## MoO3 (Cmcm), -2.4% uniaxial strain along [001]
rev-vdW-DF2 results
energy relative to the unstrained cell: 5.719 meV/atom
uniaxial stress, positive in tension: -5.844 GPa

## Ge2V2Te5 (No. 164), P-3m1 site ordering, fraction of unlike pairs = 0%
rVV10 results
volume: 27.4 Å³/atom

## AgAu3O8 (Amm2), on the lattice of AgCu3O8
PBE+D3(BJ) results
mean distance to the nearest neighbour: 1.994 Å
mean distance from the Au site to its 4 nearest neighbours: 1.991 Å

## γ-GaSe (No. 160)
GW (G₀W₀@PBEsol) results
theoretical smallest direct gap: 1.683 eV
observed: band gap 2.0 eV

## SnPb (No. 119)
LDA results
remark: doubtful: it includes the strain energy of another functional's geometry
energy of formation: 0.10 eV/atom

## ordered Ta0.5Nb0.5N (No. 150), uniaxial [1-100] strain of -1.5%
PBEsol results
lattice constant a: 5.135 Å
lattice constant c: 5.803 Å
density: 11.23 g/cm³
mean distance to the nearest neighbour: 2.067 Å
shortest distance from Nb to its first shell of neighbours: 2.031 Å
longest distance from Nb to its first shell of neighbours: 2.161 Å

## TlSe (No. 194), initial structure: wurtzite
PET-OMAD-S (machine-learned potential) results
energy relative to the I4/mcm structure: 64.22 meV/atom

## A-type La2O3, biaxially strained by -0.8% in the (0001) plane
PBEsol results
remark: doubtful
hole mass (harmonic mean over directions): 1.633 m_e

## Mn2CoGaN (P4/mmm), +4.5% shear strain between [100] and [001]
PET-OMat-S (machine-learned potential) results
energy relative to the unstrained cell: 4.888 meV/atom
shear stress: 3.184 GPa

## ordered PbSe0.5Te0.5 (No. 156)
PET-OMat-S (machine-learned potential) results
remark: without LO-TO splitting
top optical phonon: 113 cm-1

## Al5YN6 (No. 156), biaxially strained by +1.5% in the (11-20) plane
LDA results
hole mass (harmonic mean over directions): 0.962 m_e

## NiVP2S6 (No. 5)
rVV10 results
volume: 19.3 Å³/atom

## Ge2Al2Se5 (No. 164)
RPBE results
remark: doubtful
density of states within about 0.2 eV of the Fermi level: 0.042 states/eV per atom

## Ni3Pd (No. 123)
PET-OMat-S (machine-learned potential) results
volume: 12.0 Å³/atom

## L10 AuAg (P4/mmm), +3% uniaxial strain along [100]
SCAN results
density of states within about 0.2 eV of the Fermi level: 0.285 states/eV per atom
mean Fermi velocity: 12.84 10⁵ m/s

## SiO2 (No. 152), biaxially strained by +2.4% in the (0001) plane
PET-OMAD-S (machine-learned potential) results
energy relative to the unstrained cell: 3.657 meV/atom
mean in-plane stress, positive in tension: 1.798 GPa